First-principles data

α-AlF3(01-12) with a single AlF3 ad-unit, reaction Al* + 3 F* + H(Me2amd)(g) → AlF2(Me2amd)(g) + HF(g) (Me2amd = N,N'-dimethylacetamidinate) at the added Al atom (originally bonded to 5 F), simulation cell with a 1.92 nm² cross-section parallel to the surface by HSE06-D3(BJ)//r²SCAN+rVV10 (remark: r2SCAN+rVV10 missed its lab check on which materials etch) → overall ΔE per removed atom 2.71 eV
wet-etch step in which aqueous OH⁻ breaks the Si-Ge bond of the SiGe cluster model SiH2(OH)-GeH3, microsolvated by 3 extra waters, 1 mol/L etchant, associative route by PBE0-D3(BJ)/SMD//B3LYP-D4 (remark: this method missed its lab check; in ωB97M-V/SMD it lies below a neighboring minimum, so is no barrier from that side) → Gibbs free energy change ΔG on going from the separated reactants to the second TS (Si–Ge scission) at 25 °C 7.9 kJ/mol
the reaction CCHO* → CCO* + H* on Ru(10-15) by harmonic transition-state theory on RPBE//rev-vdW-DF2 → log10 k_fwd (s⁻¹) at 200 °C 7.0, log10 k_fwd (s⁻¹) at 300 °C 8.2, log10 k_fwd (s⁻¹) at 400 °C 8.9, base-10 logarithm of the per-site reverse rate constant in s⁻¹ at 300 °C and unit coverages 6.5
gas-phase DEA channel SiF(NH2) + e⁻ → SiF⁻ + NH2 by B2GP-PLYP-D3(BJ)//ωB97X-D3(BJ) (remark: not checked against measurements) → reaction threshold energy from thermochemistry at 0 K 3.81 eV
NiAl(110) bearing 6.5 Cl per nm² on the terrace, etch step *AlCl2 + *Cl → AlCl3(g) (the Al is an adatom, and takes Cl from the terrace), simulation cell with a 0.92 nm² cross-section parallel to the surface by rev-vdW-DF2//r²SCAN+rVV10 (remark: not checked against measurements) → desorption energy of the product molecule 1.55 eV, desorption energy of the gaseous product from its lowest adsorbed form found 1.99 eV
ZrSiO4 (I41/amd), interstitial H next to interstitial H, in its lowest form at each charge by HSE06 hybrid DFT (remark: the pair may not be bound; not checked against measurements) → hydrostatic strain-induced shift in formation energy for charge state q = -2 at ΔV/V = -1.5%, with EF at the valence band maximum 139 meV, hydrostatic strain-induced shift in formation energy for charge state q = -2 at ΔV/V = +1.5%, with EF at the valence band maximum -157 meV, ΔE_form (-2% biaxial strain, (001) plane, q = -2, EF at VBM) 141 meV, ΔE_form (+2% biaxial strain, (001) plane, q = -2, EF at VBM) -254 meV, formation enthalpy change of the defect in charge state -2 with uniaxial loading along [100] to -1% strain, preferred orientation, Fermi energy at the valence-band edge 12 meV, formation enthalpy change of the defect in charge state -2 with uniaxial loading along [100] to +1% strain, preferred orientation, Fermi energy at the valence-band edge -81 meV
one CO2 molecule on free-standing monolayer h-BN with a ten-atom hole (two fused rings) whose 8 rim atoms each carry one H, the relaxed defect's two sides differ, and one is called the upper by RPBE-D3(0) on r²SCAN+rVV10 geometries (remark: r2SCAN+rVV10 missed its lab check on the few such cases measured; partly strain, at r2SCAN+rVV10's lattice constant) → barrier to pass through the sheet from its physisorption well on the upper side 0.141 eV
Sn-doped Si (Fd-3m, 3.9×10²⁰ cm⁻³, 0.781 at.% substitutional Sn), periodic neutral impurities, r2SCAN lattice of the undoped host, spin-orbit coupling neglected by r2SCAN meta-GGA (remark: not checked against measurements) → conduction band velocity normalized to the undoped band's at the level one electron per dopant would reach (corrected for the dopant array's band folding) 1, unfolded conduction-band spectral weight at the Fermi level expected for one electron per dopant 99 %, Sn-derived fraction of the conduction band (CB) at the nominal Fermi level for one electron per impurity 1.0 %, percentage contribution of the replaced atom to the undoped conduction band, at the level it would fill to if each dopant gave one electron 0.8 %
an N vacancy near the interface of h-BN on monolayer WSe2, 1.9 Å into the h-BN from interface 1, total charge +1, reaction: the N vacancy + H2 → 2 H on its cations by r²SCAN+rVV10 + transition-state theory with a kT/h prefactor (remark: one path at one site in one model; an end point may not be fully relaxed; may include a change elsewhere in the stack; not checked against measurements) → log10 of the ZPE-corrected forward rate constant in s⁻¹ at 125 °C 10.4, log10 of the ZPE-corrected forward rate constant in s⁻¹ at 400 °C 11.6, zero-point-corrected log10 of the reverse reaction rate in s⁻¹ at 125 °C -11.3, zero-point-corrected log10 of the reverse reaction rate in s⁻¹ at 400 °C -1.2
gas-phase reaction ZnCl2(OMe2) → ZnCl2 + Me2O by ωB97M(2)//PBE0-D3(BJ) (remark: not checked against measurements) → ΔH_diss(298 K) of the bond 71.1 kJ/mol
reduced-density amorphous InGaZnO4 (ρ = 5.53 g cm⁻³), O atom (bonded to 3 Ga at 1.88 to 1.92 Å), quenched, defect-free, sample ID 7 by r2SCAN meta-GGA (remark: such values missed their lab check; a learned potential made the glass) → C_Q(¹⁷O) 5.46 MHz, electric-field-gradient (EFG) asymmetry η 0.20
CHCCCHCHC adsorbed on the Ni/Si-terminated NiSi(111) surface by rev-vdW-DF2 → d(C_ads–Si_surf), shortest 1.87 Å, d(C_ads–Ni_surf), shortest 1.96 Å, longest C-C bond length in the adsorbate 1.50 Å, maximum C-H bond length within the adsorbate 1.10 Å
wurtzite-type Ga0.75Sc0.25N with aluminum substituted on 8.33% of the cation sites, zero stress, one Ga32Sc12Al4N48 special quasirandom structure (SQS), single-domain by HSE06 hybrid DFT (remark: the same calculation in r2SCAN+rVV10 missed its lab check) → piezo coefficient d33 8.8 pm/V, piezo coefficient d31 -3.5 pm/V, piezo coefficient d15 -2.9 pm/V, effective piezoelectric coefficient d33,f of a clamped film along c 5.70 pm/V
addition channel of the gas-phase RuOF4 + HCl reaction leading to Ru(OH)ClF4 by PBE0-D3(BJ)//ωB97X-D3(BJ) (remark: not checked against measurements; a structure keeps a stray imaginary mode; spin-contaminated) → ΔH‡(298 K) relative to separated reactants on the singlet surface 126.5 kJ/mol
ligand-exchange intermediate for TaBr5(g) + AlCl3(g) → TaBr4Cl(g) + AlBrCl2(g), 2S+1 = 1, both reactant-side and product-side bonds present by PW6B95-D3(BJ)//ωB97X-D3(BJ) (remark: not checked against measurements) → 298 K enthalpy referenced to the isolated reactants -103.4 kJ/mol
near-interface Ge_In plus H in an a-HfO2/a-In3GaZn2O8 stack, depth in a-In3GaZn2O8 = 3.3 Å, relative to interface 1 by r2SCAN meta-GGA (remark: one site in one model; its depth differs with its charge; not checked against measurements) → E_reaction (passivation, H2 reservoir) at EF = E_midgap of amorphous In3GaZn2O8, negative for exothermic -1.01 eV
surface reaction H2O(ads) + I(ads) → HI(ads) + OH(ads) on Mo(111) by rev-vdW-DF2 (remark: this method missed its lab check) → barrier height from the separately adsorbed reactants 1.53 eV
non-crystalline In–Ga–Zn oxide with [In]:[Ga]:[Zn] = 2:1:1, Ga atom (bonded to 5 O; 3.30 Å from the defect) at an O vacancy (charge 0; the missing O was bonded to 3 In; nearest metals In at 1.7 Å, In at 1.9 Å, In at 2.3 Å, In at 3.1 Å and Ga at 3.3 Å) by LAK on r²SCAN geometries (remark: such values missed their lab check; a learned potential made the glass) → ⁷¹Ga quadrupole coupling constant (C_Q) 15.1 MHz
Ga2O3 in the amorphous state, O atom (bonded to 3 Ga; 3.45 Å from the defect) at interstitial H (charge -1; as H on metal; nearest metals Ga at 1.5 Å, Ga at 3.0 Å, Ga at 3.1 Å, Ga at 3.1 Å and Ga at 3.2 Å) by LAK on r²SCAN geometries (remark: such values missed their lab check; a learned potential made the glass; usually not the lowest form at this charge) → C_Q(¹⁷O) 6.05 MHz
gas-phase reaction LaCp2(hmds) → LaCp2 + hmds, hmds: bis(trimethylsilyl)amido by ωB97M-V//PBE0-D3(BJ) (remark: not checked against measurements) → ΔH_diss(298 K) of the bond 481.1 kJ/mol, Gibbs energy change on reaction at 298 K and 1 bar 418 kJ/mol, Gibbs energy change on reaction at 500 K and 1 bar 372 kJ/mol, Gibbs energy change on reaction at 700 K and 1 bar 326 kJ/mol
the reaction WHF5* + H* → WF5* + H2* on W(110) by RPBE//rev-vdW-DF2 (remark: only an estimate, as no saddle converged) → barrier height from the separately adsorbed reactants 0.71 eV
Si-H bond cleavage in Si(GeH3)2F-H (SiGe cluster model) by aqueous HF2⁻, microsolvated by 3 extra waters, 1 mol/L etchant, associative route by PBE0-D3(BJ)/SMD//B3LYP-D4 (remark: this method missed its lab check; B3LYP-D4 and ωB97M-V disagree, so the saddle may be misplaced) → ΔG‡ at 25 °C (maximum rise in G from the reactants or any prior minimum) 62.6 kJ/mol, decadic logarithm of the Eyring–Polanyi rate per bond in s⁻¹ at 25 °C with etchant at 1 mol dm⁻³ 1.8
β-N4Si3, (O_i + H_i) complex, total spin moment of 1 μB in the 0 charge state and 0 μB in the -1 charge state, with a metastable structure in the 0 charge state by DD-r²SCAN (remark: one charge is never the lowest (negative U)) → charge-state transition level (0/−) referenced to the VBM 1.71 eV, charge-state transition level (0/−) under the CBM 5.24 eV
Cu3P (P-3m1) by r2SCAN meta-GGA (remark: the lattice has imaginary phonons at 295 K in one or more functionals) → cell length a 3.999 Å, lattice parameter c 7.256 Å; vs experiment: a = 4.092, c = 7.186 Å (diffraction)